PBEsol run on tetragonal ordered Mg0.25Cd0.5Zn0.25Se [I-4, tetragonal] finished: volume = 26.1 Å³ per atom
SevenNet-l3i5 (machine-learned potential) run on hexagonal GeO2 (germanium dioxide) [P63/mmc, hexagonal] finished: volume = 21.3 Å³ per atom [lab value: GeO2 (P42/mnm): volume 9.26 Å³/atom (diffraction)]
r2SCAN run on ThCr2Si2-type BaRh2As2 [I4/mmm, tetragonal] finished: volume = 21.4 Å³ per atom
rigid-ion Morse (force field) run on triclinic ordered LiAlSi0.5Ge1.5O6 [P1, triclinic] finished: volume = 10.6 Å³ per atom
SevenNet-0 (machine-learned potential) run on Ag2BrCl [P4/mmm] finished: volume = 23.8 Å³ per atom
LDA run on MnP-type nickel germanide finished: volume = 12.7 Å³ per atom [lab value: volume 13.40 Å³/atom (diffraction)]
Vashishta (force field) run on monoclinic SiO2 (silica) [Cc, monoclinic] finished: volume = 14.4 Å³ per atom [lab value: volume 14.65 Å³/atom (diffraction)]
PBE+D3(BJ) run on monoclinic tin platinum selenide SnPtSe4 [P2/m, monoclinic] finished: volume = 22.4 Å³ per atom